Computed values

Tl2CdI2Cl2 (I4/mmm)
functional: r2SCAN meta-GGA
total magnetic moment per atom: 0.00 μ_B/atom

BaHgSe2 (barium mercury selenide) (Pnnm, orthorhombic)
functional: r2SCAN+rVV10
total magnetic moment per atom: 0.00 μ_B/atom

SrSiO3 (P2_12_12_1, orthorhombic)
functional: r2SCAN meta-GGA
total magnetic moment per atom: 0.00 μ_B/atom

NiTeO4 (P2_1/c, monoclinic)
functional: r2SCAN+U+rVV10
total magnetic moment per atom: 0.00 μ_B/atom

CsRb2LiCl4 (cesium rubidium lithium chloride) (P4/mmm, tetragonal)
functional: r2SCAN+rVV10
total magnetic moment per atom: 0.00 μ_B/atom

ScHf2Hg2 intermetallic (I4/mmm, tetragonal)
functional: r2SCAN meta-GGA
total magnetic moment per atom: 0.06 μ_B/atom

Na2LiSn intermetallic (P6_3/mmc, hexagonal)
functional: r2SCAN meta-GGA
remark: the magnetic order is undecided
total magnetic moment per atom: 0.05 μ_B/atom

CrO2Cl2 (Pmmn, orthorhombic)
functional: DFT (PBE)
total magnetic moment per atom: 0.00 μ_B/atom

Li6OI4 (Im-3m, cubic)
functional: r2SCAN+rVV10
total magnetic moment per atom: 0.00 μ_B/atom

YNi2Si2 (yttrium nickel silicide) (I4/mmm, tetragonal)
functional: r2SCAN+rVV10
total magnetic moment per atom: 0.00 μ_B/atom

Y2NiVO6 (yttrium nickel vanadium oxide) (P2_1/c, monoclinic)
functional: r2SCAN meta-GGA
total magnetic moment per atom: 0.00 μ_B/atom

Li2CuO2 (lithium copper oxide) (P2_1/c, monoclinic)
functional: r2SCAN+rVV10
total magnetic moment per atom: 0.00 μ_B/atom
lab value: Li2CuO2 (Immm): saturation moment per atom = 0.198 μB (single crystal, in a saturating field, 1.45 K, pulsed-field magnetization to 60 T)